Calculated properties

InGaPSb in R3m, at 3 GPa by MACE-MPA-0 (machine-learned potential) => C44 22.28 GPa, ν_VRH 0.337, v_L (polycrystal) 4.462 km s⁻¹, polycrystalline shear wave velocity 2.212 km s⁻¹, θ_D from the mean sound velocity 247.3 K
hexagonal PrNi2Si3 in P6/mmm, #191 by PET-OMat-S (machine-learned potential) => C44 60.10 GPa
Sc4GaN5 in R-3m by SevenNet-l3i5+D3(BJ) (machine-learned potential) => C44 101.1 GPa, ν_VRH 0.271, v_L (polycrystal) 8.581 km s⁻¹, polycrystalline shear wave velocity 4.812 km s⁻¹, θ_D from the mean sound velocity 719.4 K
BAlP2 in P3m1 by PET-OMat-S (machine-learned potential) => C44 68.80 GPa, ν_VRH 0.204, calculated Vickers hardness (empirical relation) 11.29 GPa, v_L (polycrystal) 8.850 km s⁻¹, polycrystalline shear wave velocity 5.398 km s⁻¹, θ_D from the mean sound velocity 702.3 K
tetragonal TiWAl6 in P4/mmm, #123 by PET-OMAD-S (machine-learned potential) => C44 91.04 GPa
rhombohedral SnSi9 in R3m, #160 by MACE-MPA-0 (machine-learned potential) => C44 33.68 GPa, ν_VRH 0.286, calculated Vickers hardness (empirical relation) 5.970 GPa, v_L (polycrystal) 6.839 km s⁻¹, polycrystalline shear wave velocity 3.741 km s⁻¹, θ_D from the mean sound velocity 444.4 K
rhombohedral TaAlCSi in R3m, #160 by PET-OMat-S (machine-learned potential) => C44 72.41 GPa, ν_VRH 0.280, v_L (polycrystal) 5.941 km s⁻¹, polycrystalline shear wave velocity 3.287 km s⁻¹, θ_D from the mean sound velocity 458.9 K
NiMo2 in I4/mmm by PET-OMat-S (machine-learned potential) => C44 40.15 GPa, ν_VRH 0.395, v_L (polycrystal) 5.389 km s⁻¹, polycrystalline shear wave velocity 2.245 km s⁻¹, θ_D from the mean sound velocity 311.8 K
body-centered cubic Li by DFT-r2SCAN => C44 10.68 GPa, ν_VRH 0.354 [lab value: C44 = 8.78 GPa (bcc, single crystal, 298 K), Poisson's ratio = 0.36 (bcc, 298 K)]
rhombohedral NaKNb2O6 in R3, #146 by SevenNet-l3i5 (machine-learned potential) => C44 11.43 GPa, ν_VRH 0.402, v_L (polycrystal) 5.635 km s⁻¹, polycrystalline shear wave velocity 2.277 km s⁻¹, θ_D from the mean sound velocity 323.5 K [lab value: NaKNb2O6 (alloy, Amm2): Debye temperature = 513.1 K (from elastic constants, ultrasonic interferometry at 2.7-10.8 GPa)]
wurtzite GaSb in P63mc by DFT-PBE (remark: doubtful) => C44 22.55 GPa, ν_VRH 0.254, calculated Vickers hardness (empirical relation) 4.086 GPa, v_L (polycrystal) 3.933 km s⁻¹, polycrystalline shear wave velocity 2.257 km s⁻¹, θ_D from the mean sound velocity 240.4 K [lab value: GaSb (F-43m): longitudinal speed of sound = 4.26 km/s (298 K), transverse speed of sound = 2.52 km/s; GaSb (zincblende, F-43m): Poisson's ratio = 0.31, hardness = 450 kgf/mm², Debye temperature = 266 K (300 K)]
rhombohedral Mg2AsCl in R3m, #160 by vdW-DF => C44 10.06 GPa, ν_VRH 0.337
tetragonal Fe3CoPtNi in P4mm, #99 by MACE-MPA-0 (machine-learned potential) => C44 109.9 GPa, ν_VRH 0.324, v_L (polycrystal) 5.143 km s⁻¹, polycrystalline shear wave velocity 2.626 km s⁻¹, θ_D from the mean sound velocity 377.2 K
trigonal In2AlNSb2 in P3m1, #156 by MACE-MPA-0 (machine-learned potential) => C44 14.35 GPa
Mg2CdSbCl3 in P4/mmm by DFT-PBE => C44 19.82 GPa
L12 Pt3Ga in Pm-3m by DFT-PBE => C44 93.92 GPa, ν_VRH 0.338, v_L (polycrystal) 4.245 km s⁻¹, polycrystalline shear wave velocity 2.098 km s⁻¹, θ_D from the mean sound velocity 282.5 K
tetragonal NiCoPd in I4mm, #107 by MACE-MPA-0 (machine-learned potential) => C44 119.1 GPa, ν_VRH 0.296, v_L (polycrystal) 5.543 km s⁻¹, polycrystalline shear wave velocity 2.983 km s⁻¹, θ_D from the mean sound velocity 426.3 K
hexagonal TiMo3Se8 in P-6m2, #187 by rVV10 => C44 10.71 GPa
Al in Fm-3m by DFT-PBE => C44 36.09 GPa [lab value: C44 = 28.3 GPa (at room temperature, on a single crystal)]
rhombohedral Sn2SeTe in R-3m, #166, keeping the Pb2SeTe lattice by PET-OMat-S (machine-learned potential) => C44 27.01 GPa, ν_VRH 0.266, v_L (polycrystal) 3.107 km s⁻¹, polycrystalline shear wave velocity 1.755 km s⁻¹, θ_D from the mean sound velocity 181.9 K
rhombohedral LiGaTe2 in R3m, #160, keeping the LiInTe2 lattice by DFT-PBE (remark: doubtful) => C44 7.50 GPa, ν_VRH 0.280, v_L (polycrystal) 2.329 km s⁻¹, polycrystalline shear wave velocity 1.287 km s⁻¹, θ_D from the mean sound velocity 132.0 K
rhombohedral Ni4AuCuSn2 in R-3m, #166 by MACE-MPA-0 (machine-learned potential) => C44 27.66 GPa
tetragonal Ga5P2As2Sb in I-4m2, #119 by PET-OMAD-S (machine-learned potential) => C44 47.05 GPa
rhombohedral CoCdZn4O6 in R3, #146 by CHGNet 0.3.0 (machine-learned potential) => C44 24.85 GPa, ν_VRH 0.387, v_L (polycrystal) 5.018 km s⁻¹, polycrystalline shear wave velocity 2.153 km s⁻¹, θ_D from the mean sound velocity 307.5 K
fcc Ru by DFT-PBEsol => C44 271.1 GPa, ν_VRH 0.251, v_L (polycrystal) 7.000 km s⁻¹, polycrystalline shear wave velocity 4.036 km s⁻¹, θ_D from the mean sound velocity 562.0 K [lab value: Ru (A3, P63/mmc): Debye temperature = 580 K; Ru (hcp, P63/mmc): Poisson's ratio = 0.251, longitudinal speed of sound = 6534 m/s, or 6.534 km/s, transverse speed of sound = 3740 m/s]
GaB5N6 in P-62m by PET-OMAD-S+D3(BJ) (machine-learned potential) => C44 2.24 GPa, ν_VRH 0.278
tetragonal Sr2PbRuO6 in P4/mmm, #123 by SevenNet-0 (machine-learned potential) => C44 39.44 GPa, ν_VRH 0.319, v_L (polycrystal) 5.236 km s⁻¹, polycrystalline shear wave velocity 2.700 km s⁻¹, θ_D from the mean sound velocity 368.5 K
tetragonal Sn2PbSi in P-4m2, #115 by PW91 => C44 24.64 GPa, ν_VRH 0.289, v_L (polycrystal) 3.328 km s⁻¹, polycrystalline shear wave velocity 1.813 km s⁻¹, θ_D from the mean sound velocity 186.2 K
GaAl6As6P in R3m by MACE-MPA-0 (machine-learned potential) => C44 31.88 GPa
K3Li3PAs in R3m by PET-MAD-S 1.6 (machine-learned potential) => C44 10.00 GPa, ν_VRH 0.353, v_L (polycrystal) 3.819 km s⁻¹, polycrystalline shear wave velocity 1.819 km s⁻¹, θ_D from the mean sound velocity 202.1 K
In2AlP3 in I-4m2 by PET-OMat-S (machine-learned potential) => C44 47.46 GPa, ν_VRH 0.269, calculated Vickers hardness (empirical relation) 5.457 GPa, v_L (polycrystal) 5.365 km s⁻¹, polycrystalline shear wave velocity 3.017 km s⁻¹, θ_D from the mean sound velocity 344.7 K
tetragonal In2PAs in P-4m2, #115 by DFT-PBEsol => C44 38.59 GPa, ν_VRH 0.293, calculated Vickers hardness (empirical relation) 4.386 GPa, v_L (polycrystal) 4.365 km s⁻¹, polycrystalline shear wave velocity 2.363 km s⁻¹, θ_D from the mean sound velocity 262.4 K